DFT results

[DFT-PBEsol] CaBi2HfO6 [R3], -3.6% biaxial strain in the (0001) plane (remark: doubtful: two programs disagree under PBEsol): strain energy Es = 28.46 meV/atom
[DFT (LDA)] As4In5Sb [#82]: computed Eg = 0.00 eV
[HSEsol] Zr8ZnCdGa2 [P422]: atomic volume = 20.3 A^3/atom
[DFT-HSE06] A15 AuTa3, (001)-plane biaxial strain: -1%: atomic volume = 17.5 A^3/atom [measured: unstrained AuTa3 (Pm-3n): volume = 17.78 Å³/atom (diffraction)]
[DFT-PBEsol] orthorhombic N2SiZn [#33], biaxially strained by +1% in the (001) plane, cell otherwise fixed: total (electronic + ionic) dielectric constant = 10.1
[DFT-r2SCAN] Pd2Cu2Sn [I4mm]: formation energy from the elements = -0.16 eV per atom
[HISS] AgBa2Cu [#160], (11-20)-plane biaxial strain: -2%: electronic density of states near the Fermi level (within about 0.2 eV) = 0.601 states/eV per atom, average Fermi velocity = 4.399 10⁵ m/s, strain energy Es = 2.968 meV/atom, average in-plane normal stress (+ tensile, − compressive) = -0.609 GPa
[DFT-HSE06] RhSn2 [#140], (001)-plane biaxial strain: +1%: computed Eg = 0.00 eV [measured: unstrained RhSn2 (C16, I4/mcm): band gap = 0 eV (a metal, no gap)]
[r²SCAN+SOC] As2Ga4InSb3 [#160], +1.5% uniaxial deformation along [0001]: electronic density of states near the Fermi level (within about 0.2 eV) = 0.014 states/eV per atom
[DFT-r2SCAN] Hf2TaNbC4 [P2/m], on the lattice of Ti2TaNbC4: electronic density of states near the Fermi level (within about 0.2 eV) = 0.258 states/eV per atom
[HSE06+BSE] MgGa2O4 [Cmcm]: n_BSE(589 nm) = 1.993 [measured: MgGa2O4 (spinel, Fd-3m): refractive index = 1.88 (single crystal, at 600 nm, ellipsometry)]
[DFT-PBEsol] GaB2As3 [P3m1], on the lattice of GaB2P3: frequency of the lowest Γ-point optical mode (negative values denote imaginary frequencies) = 51.15 cm^-1
[HISS] PbCd3Zn2Se6 [Cm] (remark: doubtful): hole effective mass mh* harmonically averaged over directions = 1.098 m₀
[PET-OMat-S (machine-learned potential)] K4Li2Na2SeTe3 [#42]: atomic volume = 32.0 A^3/atom
[DFT-PBEsol] Au2NiSn2 [#187] (remark: without LO-TO splitting): highest-frequency Γ mode without LO–TO splitting = 195 cm^-1
[DFT-PBEsol] AgBaSb [#194]: crystal density = 6.681 g/cc, mean distance to the closest neighbouring atom = 3.045 angstrom, a = 4.800 angstrom, unit-cell parameter c = 9.144 angstrom, average nearest-neighbor distance at the 14-coordinate Ba site = 3.732 angstrom [measured: a = 4.837, c = 9.177 Å (diffraction)]